Computed values

evGW0@r2SCAN predicts that C10F8N2 (P21/c) has a calculated energy gap of 5.99 eV.

HSE06 gives ScIn3AlN5 (Imm2) a calculated energy gap of 1.54 eV.

LDA predicts that Li2Bi2ZrO4Se2 (I4/mmm) has a calculated energy gap of 1.49 eV.

HSE06 gives Zn3HgSe4 (Cm) a calculated energy gap of 1.46 eV.

MS1 predicts that FeAlPb (I4mm) has a calculated energy gap of 0.00 eV.

PBEsol+DMFT predicts that TaNbMn2Ni4 (P4/mmm) (+1% axial strain in the [001] direction) has a calculated energy gap of 0.00 eV.

TASK predicts that C6N6O3 (P2_1/c) has a calculated energy gap of 4.31 eV.

DD-r2SCANH gives As2TeSeBr2 (Pm) a calculated energy gap of 1.35 eV.

AK13 predicts that Ca3GeO5 (P-43m) (on the lattice of Sr3GeO5) has a calculated energy gap of 4.57 eV.

r²SCAN predicts that Mn5Co6Ge (Immm) (-1% uniaxial strain along [001]) has a calculated energy gap of 0.00 eV.

HSE06 predicts that Zr3Ir2PdAl3 (P-62m) has a calculated energy gap of 0.00 eV.

HSE06 gives Li2I3BrF2 (I4mm) a calculated energy gap of 0.68 eV.

HSE06 predicts that Nb3VMoC5 (Cm) has a calculated energy gap of 0.00 eV.

HISS predicts that HoNi3B2 (P6/mmm) (remark: not the ground state) has a calculated energy gap of 0.00 eV.

HSE06 predicts that Ge2Nb2O7 (C2/m) has a calculated energy gap of 2.99 eV.

PBEsol+DMFT predicts that Co2WSi3 (P-4m2) has a calculated energy gap of 0.00 eV.

HSE06 predicts that Sc4TiCd5 (P4/mmm) (+0.5% (110) biaxial strain) has a calculated energy gap of 0.00 eV.

revTPSS predicts that PdGeS2Se (C2/m) (+0.75% biaxial strain in the (010) plane) has a calculated energy gap of 1.15 eV.

B1WC gives MgZnPbCrO6 (R3) a calculated energy gap of 1.47 eV.

M11-L predicts that hcp Cu (+3% (0001) biaxial strain) has a calculated energy gap of 0.00 eV. Experiment gives unstrained Cu (Fm-3m) a band gap of 0 eV (a metal, no gap).

r²SCAN predicts that Hg9Li (Pmmm) (on the lattice of Ag9Li) has a calculated energy gap of 0.00 eV.

LDA predicts that B2 CoFe (Pm-3m) (+4.5% biaxial strain in the (110) plane, other dimensions held) has a calculated energy gap of 0.00 eV. As measured, unstrained CoFe (phase not stated) has a band gap of 0 eV (metallic, no gap).

AM05 predicts that Hf3Ta2Co2 (C2/m) (pressure: 8 GPa) has a calculated energy gap of 0.00 eV.

DSH gives C6H16Al2Cl4N2 (P-1) (pressure: 1.5 GPa) a calculated energy gap of 9.15 eV.